First-principles data

As measured, CuSbS2 (Pnma) has a smallest direct gap of 1.45 eV (powder, diffuse reflectance). At the BEEF-vdW level, chalcostibite CuSbS₂ (Pnma, #62) shows a calculated minimum direct band gap of 0.82 eV.
At the revTPSS level, ErVO4 (I41/amd) (remark: 4f levels left out) shows a calculated minimum direct band gap of 3.03 eV.
At the vdW-DF2 level, vacancy-ordered double perovskite Rb₂SnBr₆ (Fm3̄m, #225) shows a calculated minimum direct band gap of 0.61 eV.
As measured, LaCuOTe (P4/nmm) has a band gap of 2.4 eV (powder, optical measurement). According to HISS, LaCuOTe (P4/nmm, #129) (on the r2SCAN structure) has a calculated minimum direct band gap of 2.57 eV.
At the optB88-vdW level, cubic Li₂S shows a calculated minimum direct band gap of 4.37 eV.
In experiments on BiOCl (P4/nmm), the smallest direct gap is 3.5 eV (298 K, optical absorption). According to HSE06 with spin-orbit coupling, tetragonal BiOCl (P4/nmm, #129) (on the r2SCAN+rVV10 structure) has a calculated minimum direct band gap of 3.74 eV.
According to revPBE, Cd₂SiO₄ (Fddd, #70) has a calculated minimum direct band gap of 1.58 eV.
According to PBE0, ErBiW₂O₉ (Pnma, #62) (on the r2SCAN structure) (remark: 4f levels left out) has a calculated minimum direct band gap of 5.10 eV.
When BeTe (F-43m) is measured, the smallest direct gap is 4.1 eV (zinc blende, 300 K, optical reflection). According to r²SCAN0, zinc-blende BeTe (on the r2SCAN structure) has a calculated minimum direct band gap of 5.39 eV.
In experiments on CdIn2S4 (Fd-3m), the smallest direct gap is 2.62 eV (spinel, 300 K, allowed transition, optical). At the PBE0 level, CdIn₂S₄ (Fd3̄m, #227) (on the r2SCAN structure) shows a calculated minimum direct band gap of 3.00 eV.
At the LC-ωPBE level, Cs4Ge(P2Se6)2 (Pca21) (on the r2SCAN+rVV10 structure) shows a calculated minimum direct band gap of 6.83 eV.
As measured, Bi2Fe4O9 (Pbam) has a smallest direct gap of 2.8 eV (film, optical). According to LAK, Bi₂Fe₄O₉ (Pbam, #55) has a calculated minimum direct band gap of 2.06 eV.